formula  space group  case  method  remark  magnetization M [μ_B/atom]  experiment
marcasite-type CoTe₂ (0 0 1)  -  7.8 Å film  GGA-PBE  doubtful  0.03  -
O4 Ti1 V1 (1 0 0)  I4̄m2  5.7 Å film  GGA-PBE  -  0.14  -
Nb2WVO8  Cmm2  (010) surface, 6.8 Å film  HSE03  not the ground state  0.25  -
N5 Ti3 V1 Zr1 (1 1 0)  I4mm  6.5 Å film  HSE03  -  0.17  -
Ba1 Cu1 O3  P6₃/mmc  -  DFT-LDA  -  0.00  -
SnTaVS6  P312  sheet, 1 layer  DFT-LDA  -  0.11  -
ordered Hf₀.₅Zr₀.₅Fe₂  P6̄m2  -  GGA-PBEsol  -  0.92  -
Al2 Co1 Rh1 (1 1 0)  P4/mmm  6.2 Å film  GGA-PBEsol  -  0.05  -
Al2 Co1 Pt1 Ru2 (1 1 0)  P4mm  8.2 Å film  r²SCAN  -  0.55  -
Co4 Ru1  C2/m  -  vdW-DF-C09  -  0.88  -
fct CoPt (1 1 0)  -  9.5 Å film  rVV10  -  1.15  -
CrGaS2Br2  Pmm2  sheet, 2 layers  GGA-PBEsol  -  0.50  -
NiPd  R-3m  (11-20) surface, 8.1 Å film  PW91  -  0.56  -
L12 Pt3Mn  Pm-3m  (111) surface, 4.5 Å film  RPBE  -  1.23  -
PtCu  -  (11-20) film, about 10 Å thick ({110} on the underlying cubic axes), with Ni for the outermost Cu  RPBE  -  0.17  -
spinel ZnCr₂S₄  Fd3̄m  -  GGA-PBE  -  0.86  saturation moment per atom = 0.8571 μB (single crystal, in a saturating field, 1.5 K, pulsed-field magnetisation)
Ge1 Mn1 Pd1 (101̄0)  P6̄2m  4.1 Å film  r²SCAN  -  1.39  -
Ni  Fm-3m  (001) surface, 10.6 Å film  GGA-PBEsol  doubtful  0.65  -
VNbC2  P-6m2  -  r²SCAN  -  0.32  -
Al2 Co1 Cu1 (1 1 0)  P4/mmm  4.0 Å film  GGA-PBE  -  0.16  -
CrTaSe4  Pmn21  sheet, 2 layers  rev-vdW-DF2  -  0.44  -
As1 Cl1 Cu1 Sc1  R3m  -  r²SCAN  -  0.15  -
CoNi2Cu  Pmm2  (110) surface, 8.0 Å film  WC  -  0.73  -
NiFe  C2/m  (100) surface, 16.5 Å film  GGA-PBE  -  1.66  -
Co  -  (0001) surface slab, about 10 Å thick, with Pd for the outermost Co  DFT-LDA  -  1.07  -
ordered FeSe₀.₅Te₀.₅ (112̄0)  P6̄m2  7.8 Å film  GGA-PBEsol  -  0.75  -
Mo1 O5 V1  P4/n  2D sheet, 2 layers  rVV10  -  0.14  -
Ni12 Pd1 Pt2  C2/m  -  r²SCAN  doubtful: the cells may be in different spin or electronic states, so their differences needn't come from the stated change  0.67  -
Al2MnCu  P4/mmm  (110) surface, 4.0 Å film  GGA-PBEsol  -  0.83  -
CrO2  -  (001) film, about 7 Å thick, with S for the outermost O  GGA-PBEsol  -  0.67  -
Co3 Ga1 (0001)  P6₃/mmc  6.1 Å film  GGA-PBEsol  -  1.10  -
Ga1 Mn1  -  (110) surface slab, about 9 Å thick ({100} on the underlying cubic axes)  revPBE  -  1.21  -